Within DFT (r2SCAN), VWP₂ in P6₃/mmc is found to have a density of 8.89 g/cm³, an energy above competing phases of -34 meV/atom, a cohesive energy of 5.56 eV/atom and a states at Fermi level of 0.56 per eV per atom.
Within hybrid DFT (HSE06), NaSiBO₄ in I4̄ is found to have a net moment of 0.00 μB per atom.
PbBrF in P4/nmm was studied in a fit to the RPA's screening (on r2SCAN's bands), where its inverse range of the screening equals 1.26 Å⁻¹.
K₂TiCl₆ in I4/m was studied in r2SCAN+rVV10, where its change of the mean refractive index with pressure equals 48.18 10⁻³ per GPa, its largest stress-optic coefficient equals 49.3 per TPa, its largest acousto-optic figure of merit for longitudinal sound equals 81.39 10⁻¹⁵ s³/kg and its largest Brillouin figure n⁷p²/ρv equals 704.3 10⁻⁹ m² s/kg.
BeTe in F-43m was studied in DFT (r2SCAN), where its electronic permittivity equals 6.88, its lowest optical vibration at Γ equals 455 cm⁻¹, its highest vibration at Γ, with the longitudinal shift equals 496 cm⁻¹ and its polar coupling factor 1/ε∞ − 1/ε0 equals 0.0231. In experiments on it, the electronic permittivity is 6.9.
Within an independent-particle absorption spectrum (r2SCAN+rVV10, shifted to HSE06's gap), NaCuHfSe3 in Cmcm is found to have a birefringence at 589 nm of 0.760, a refractive index at 589 nm of 3.29 and a calculated height of the onset of absorption above the band gap of 0.07 eV.
Ti₃AsSe₃ in P6₃/m was studied in r2SCAN, from the Fermi surface, where its mean plasma frequency equals 1.40 eV.
PbP₂O₆ in P2₁/c was studied in DFT (r2SCAN) (remark: without LO-TO splitting), where its top optical phonon equals 1288 cm⁻¹.
Within anisotropic Eliashberg theory in PBEsol, PdSeS in P213 is found to have a superconducting temperature by anisotropic Eliashberg theory of 9.6 K.
Within G₀W₀@r2SCAN, brownmillerite-type Ca₂Al₂O₅ is found to have a least direct gap by G0W0 from r2SCAN of 6.40 eV and an excess of the least direct gap over the band gap by G0W0 from r2SCAN of 0.00 eV.
Within r2SCAN+rVV10, Ba₄OI₆ in P6₃mc (remark: without LO-TO splitting) is found to have a top optical phonon of 294 cm⁻¹.
K₂CrO₄ in Pnma was studied in DFT (r2SCAN), where its energy of formation equals -2.15 eV per atom. In experiments on K2CrO4 (Pnma), the formation enthalpy is -1403.7 kJ/mol (298 K).
Within DFT (r2SCAN), Tl4V2O7 in R-3m is found to have a net moment of 0.00 μB per atom.
Tl₂Pd₃Se₄ in Fmmm was studied in r2SCAN+rVV10, where its volume equals 23.7 Å³ per atom.
Within DFT (r2SCAN), NaTaWS₄ in Pmma is found to have a volume of 19.4 Å³ per atom.
Hf₇Al₆ in R3̄m was studied in DFT (r2SCAN), where its volume equals 18.9 Å³ per atom.
NaBeP in P6₃/mmc was studied in DFT (r2SCAN), where its mean electron mass equals 0.62 electron masses.
ZrBeP in P4/nmm (wavelength: 633, thickness: 10) was studied in PBEsol, for the best-conducting or the mean polarisation, where its energy of the lowest plasmon for the best-conducting or the mean polarisation equals 19.01 eV.
Within DFT (r2SCAN), Na₂LiNbO₄ in P2/c is found to have an electronic permittivity of 3.42, a lowest optical vibration at Γ of 116 cm⁻¹, a highest vibration at Γ, with the longitudinal shift of 804 cm⁻¹, a lowest polar vibration of 139 cm⁻¹ and a static birefringence of 2.06.
Within DFT (r2SCAN), PtPS in P2₁/c (remark: without LO-TO splitting) is found to have a top optical phonon of 506 cm⁻¹.
Within r2SCAN+D4, HgSb₂S₄ in C2/m is found to have a density-of-states mass of the electrons of 0.52 mₑ, an electrons' least distance to the next band, among the states near their edge of 1.04 eV, an electron mass in the lightest direction of 0.41 mₑ, an electron mass in the heaviest direction of 0.86 mₑ, an electrons' distance to the next band at their edge of 1.21 eV and a density-of-states mass of the holes of 0.76 mₑ.
Within r2SCAN+rVV10, scheelite-type CaMoO₄ is found to have a highest vibration at Γ, without the longitudinal shift of 897 cm⁻¹, a strongest Raman line between 120 and 400 cm⁻¹ of 326 cm⁻¹, a scattering efficiency of the strongest Raman line between 120 and 400 cm⁻¹ of 193.9 10⁻⁹ per cm and steradian, a scattering efficiency of all the Raman lines between 120 and 400 cm⁻¹, longitudinal ones aside of 468.8 10⁻⁹ per cm and steradian and a share of the strongest Raman line between 120 and 400 cm⁻¹ in the spectrum's area of 15 %. Experimentally, CaMoO4 (I41/a) has a highest zone-centre phonon of 877 cm⁻¹ (Raman spectroscopy).
Within r2SCAN+rVV10, CdMoTeO₆ in P4̄2₁m is found to have a density of 5.76 g/cm³, an energy above competing phases of 9 meV/atom and a cohesive energy of 4.67 eV/atom. Experiment gives CdMoTeO6 (P-421m) a density of 5.59 g/cm³ (tetragonal, directly measured density).
Li₂TlO(OH) in Amm2 was studied in rev-vdW-DF2, where its volume equals 13.6 Å³ per atom.
LiPtAl₂ in Fm3̄m (compare: mixture) was studied in LDA against the same mixture, where its energy in LDA above the mixture of its competing phases equals -28 meV per atom.
ZnNiF₆ in R3̄ was studied in DFT (r2SCAN), where its density equals 4.47 g/cm³, its energy above competing phases equals -99 meV/atom and its cohesive energy equals 3.48 eV/atom.
Within DFT (r2SCAN), cubic Ti₂C is found to have an energy of formation of -0.75 eV per atom.
Within DFT (r2SCAN), In₂SbTe₂ in I4/mmm is found to have a net moment of 0.00 μB per atom.
CaNi3Ga2 in P6/mmm was studied in DFT (r2SCAN), where its calculated band gap equals 0.00 eV.
Cs₂TlBiBr₆ in P2₁/c (temperature: 300, bands: hse06, carriers: holes, doping: 19) was studied in perturbation theory (r2SCAN), where its electronic permittivity, as AMSET was given it equals 4.0.
Within r2SCAN+rVV10, RbAuTe in Pmma is found to have a density of 6.41 g/cm³, an energy above competing phases of -52 meV/atom and a cohesive energy of 3.12 eV/atom.
Within a calculation of effective masses (r2SCAN on HSE06's structure, without spin-orbit coupling), chalcopyrite BeCN₂ is found to have a mean hole mass of 0.72 mₑ, a density-of-states mass of the electrons of 0.39 mₑ, an electron mass in the lightest direction of 0.35 mₑ, an electron mass in the heaviest direction of 0.49 mₑ, an electrons' distance to the next band at their edge of 3.85 eV and a density-of-states mass of the holes in r2SCAN of 0.66 mₑ.